DFT results

| Crystal | Symmetry | Case | Method | Result | measured |
|---|---|---|---|---|---|
| Fe₃IrF₁₂ | R3̄c | - | r²SCAN+U | total magnetic moment per atom 0.0 μB/atom | - |
| K₂NiCoCl₆ | P2₁/m | - | r²SCAN+U+rVV10 | ΔH_f -1.5 eV per atom | - |
| LiZnPS4 | I-4 | - | HSE | computed min. direct gap 4.30 eV | - |
| Mn₂O(SO₄) | I4₁/amd | - | r²SCAN | maximum local magnetic moment 4.09 μB; magnetic polarization J 0.00 T; FM stabilisation energy against the most favourable competing order -96 meV per magnetic atom | - |
| LaHSe | P6̄m2 | - | the RPA on formation and cohesion (on PBE's orbitals) | RPA formation energy -1.65 eV per atom | - |
| KWSbO₆ | P1 | - | r²SCAN | total magnetic moment per atom 0.0 μB/atom | - |
| LaPt4Cd | F-43m | pair: Cd La | a learned potential | energy cost of the most favorable two-atom site exchange from a machine learning interatomic potential, in cells relaxed by that potential and not by DFT 1.71 eV; E(lowest other ordering) − E(crystal) from an ML potential (ML-relaxed cells without DFT relaxation, smallest cells only unless clearly negative in another) 78 meV/atom | - |
| Na₃Co₂O₅ | C2/m | - | r²SCAN+U | volume 10 A^3/atom | - |
| Ba₂ZrSnO₆ | P4/mmm | - | r²SCAN | density ρ 6.65 g/cm^3; energy relative to competing phases 16 meV/atom; E_coh 6.05 eV per atom | - |
| LiMn₂Ga₂As₄ | C2 | - | r²SCAN | maximum local magnetic moment 4.10 μB; magnetic polarization J 0.54 T; abs((N_↑ − N_↓)/(N_↑ + N_↓)) at E_F 100 %; FM stabilisation energy against the most favourable competing order 33 meV per magnetic atom | - |
| Li₂MnCl₄ | C2/m | - | r²SCAN | maximum local magnetic moment 4.42 μB; magnetic polarization J 0.00 T; FM stabilisation energy against the most favourable competing order -4 meV per magnetic atom | - |
| CsBaCo₄As₄ | Cmmm | - | r²SCAN | ΔH_f -0.5 eV per atom | - |
| Eu₂PtBi | Cmcm | - | r²SCAN | density ρ 10.01 g/cm^3; energy relative to competing phases 166 meV/atom; E_coh 4.01 eV per atom; D(E_F) 0.87 per eV per atom | - |
| AgAuCl₄ (silver tetrachloroaurate) | P2₁/c | - | HSE | computed min. direct gap 1.95 eV | - |
| BeB₂C₂ | P3̄m1 | - | r²SCAN | computed min. direct gap 2.14 eV | - |
| LaCu4Al4 | Cmcm | no spin | r²SCAN | computed band-gap energy 0.0 eV | - |
| MnTaAsO₂ | Cmcm | - | r²SCAN | density ρ 7.54 g/cm^3; energy relative to competing phases 121 meV/atom; E_coh 5.76 eV per atom; D(E_F) 0.03 per eV per atom | - |
| RbNiF₄ | P1̄ | - | GGA-PBE | volume 18 A^3/atom | - |
| KMoF₄ | Cmcm | - | r²SCAN+U | maximum local magnetic moment 1.70 μB; magnetic polarization J 0.00 T; FM stabilisation energy against the most favourable competing order -30 meV per magnetic atom | - |
| CsBaAsP6 | P21/m | - | HSE | computed band-gap energy 2.1 eV | - |
| L12 YPt₃ | - | - | GGA-PBE | total magnetic moment per atom 0.0 μB/atom | - |
| rock-salt cesium fluoride | Fm3̄m | - | GGA-PBE | computed band-gap energy 5.3 eV | band gap = 9.9 eV |
| Cs₂NaWBr₆ | Fm3̄m | - | r²SCAN+rVV10 | total magnetic moment per atom 0.0 μB/atom | - |
| OsSi₄As₃P | P1 | - | r²SCAN | ΔH_f -0.2 eV per atom | - |